- Mo1 S2 Se2 W1 in Cm, +1.6% uniaxial strain along [010]: PET-MAD-S 1.6+D3(BJ) (machine-learned potential) cell volume per atom 19.5 Å³/atom
- Al1 As6 Ga5 in R3: GFN1-xTB (tight binding) cell volume per atom 23.6 Å³/atom
- brannerite-type ZnV<sub>2</sub>O<sub>6</sub> in C2/m: LDA cell volume per atom 10.4 Å³/atom [measured: ZnV2O6 (C2): volume 11.07 Å³/atom (diffraction)]
- Al1 Nb1 O4 in P2<sub>1</sub>/c, at 9 GPa: PW91 cell volume per atom 9.3 Å³/atom